[GGA-PBEsol] SnSi₃ (space group P3m1, #156), [1-100] axis strained uniaxially by +2.4% (remark: without LO-TO splitting): highest-frequency Γ mode without LO–TO splitting = 454 cm^-1
[PET-OMAD-S+D3(BJ) (machine-learned potential)] In2AlB3N6 (space group P-6) (remark: without LO-TO splitting): highest-frequency Γ mode without LO–TO splitting = 1361 cm^-1
[r²SCAN] palmierite-type Sr₃V₂O₈, [0001] axis strained uniaxially by -1.2% (remark: without LO-TO splitting): highest-frequency Γ mode without LO–TO splitting = 911 cm^-1
[GGA-PBE] ScBiAl₂O₆ (space group R3, #146), [0001] axis strained uniaxially by -1.6% (remark: without LO-TO splitting): highest-frequency Γ mode without LO–TO splitting = 700 cm^-1
[PET-OMat-S (machine-learned potential)] WNi (space group P4/mmm, #123), -3.6% biaxial strain in (001), no Poisson relaxation (remark: without LO-TO splitting): highest-frequency Γ mode without LO–TO splitting = 261 cm^-1
[GGA-PBEsol] Sb₂AlNP₂ (space group P3m1, #156) (remark: without LO-TO splitting): highest-frequency Γ mode without LO–TO splitting = 486 cm^-1
[GGA-PBEsol] epsilon-TiH₂ (space group I4/mmm, #139), +1.6% biaxial strain in (001), no Poisson relaxation (remark: without LO-TO splitting): highest-frequency Γ mode without LO–TO splitting = 1342 cm^-1
[MACE-MPA-0 (machine-learned potential)] P₂S₅ (space group Fdd2, #43) (remark: doubtful: it relaxed to a cell whose proportions differ from the given one's by over 8%; without LO-TO splitting): highest-frequency Γ mode without LO–TO splitting = 692 cm^-1
[WC] ZnSiTe₃ (space group R3c, #161) (remark: without LO-TO splitting): highest-frequency Γ mode without LO–TO splitting = 284 cm^-1
[GFN1-xTB (tight binding)] SnSi4C5 (space group I-4m2) (remark: without LO-TO splitting): highest-frequency Γ mode without LO–TO splitting = 791 cm^-1
[GFN1-xTB (tight binding)] Al₄SbAs₃ (space group P-43m, #215), +0.75% isotropic strain within the (001) plane (remark: without LO-TO splitting): highest-frequency Γ mode without LO–TO splitting = 361 cm^-1
[rigid-ion Morse (force field)] Li4Zr2SiGeO10 (space group P-4m2) (remark: without LO-TO splitting): highest-frequency Γ mode without LO–TO splitting = 1006 cm^-1
[PBE+D3(BJ)+SOC] strontiofluorite (SrF₂), +1% isotropic strain within the (110) plane (remark: without LO-TO splitting): highest-frequency Γ mode without LO–TO splitting = 293 cm^-1 [measured: unstrained SrF2 (fluorite, Fm-3m): highest zone-centre phonon = 383 cm⁻¹ (300 K)]
[GGA-PBEsol] GeSi₂ (space group Imma, #74), at p = 3 GPa (remark: without LO-TO splitting): highest-frequency Γ mode without LO–TO splitting = 514 cm^-1
[PET-OMat-S (machine-learned potential)] HfZrTaN₃ (space group P2₁/m, #11) (remark: without LO-TO splitting): highest-frequency Γ mode without LO–TO splitting = 537 cm^-1
[CHGNet 0.3.0 (machine-learned potential)] SrBaHf₂O₆ (space group P4/mmm, #123), +1.6% biaxial strain in (110), no Poisson relaxation (remark: without LO-TO splitting): highest-frequency Γ mode without LO–TO splitting = 641 cm^-1
[PET-OMat-S (machine-learned potential)] In₂CuSn (space group P3m1, #156) (remark: doubtful: it relaxed to a cell whose proportions differ from the given one's by over 8%; without LO-TO splitting): highest-frequency Γ mode without LO–TO splitting = 156 cm^-1
[PET-OMat-S (machine-learned potential)] Ge₂BiSbS₅ (space group Cm, #8) (remark: without LO-TO splitting): highest-frequency Γ mode without LO–TO splitting = 278 cm^-1
[GFN1-xTB (tight binding)] SiGe (space group Pmma, #51), -2% isotropic strain within the (010) plane (remark: without LO-TO splitting): highest-frequency Γ mode without LO–TO splitting = 463 cm^-1 [measured: Si0.5Ge0.5 (diamond-type random alloy, Fd-3m): highest zone-centre phonon = 490 cm⁻¹ (film, 300 K, Raman scattering)]
[PET-OMat-S+D3(BJ) (machine-learned potential)] InGa₄AlAs₆ (space group R3, #146) (remark: without LO-TO splitting): highest-frequency Γ mode without LO–TO splitting = 357 cm^-1
[GGA-PBE] TiSiO4 (space group Cmmm), +0.8% biaxial strain in the (010) plane (remark: without LO-TO splitting): highest-frequency Γ mode without LO–TO splitting = 815 cm^-1
[non-SCC DFTB (tight binding)] SiO₂ (space group P6₃22, #182), -1.2% isotropic strain within the (0001) plane (remark: without LO-TO splitting): highest-frequency Γ mode without LO–TO splitting = 1242 cm^-1 [measured: unstrained SiO2 (rutile (stishovite), P42/mnm): highest zone-centre phonon = 967 cm⁻¹ (Raman scattering)]
[PET-MAD-S 1.6 (machine-learned potential)] TlVC₂ (space group R3m, #160) (remark: without LO-TO splitting): highest-frequency Γ mode without LO–TO splitting = 770 cm^-1
[PET-OMat-S (machine-learned potential)] PtAs₂ (space group Pnnm, #58) (remark: without LO-TO splitting): highest-frequency Γ mode without LO–TO splitting = 267 cm^-1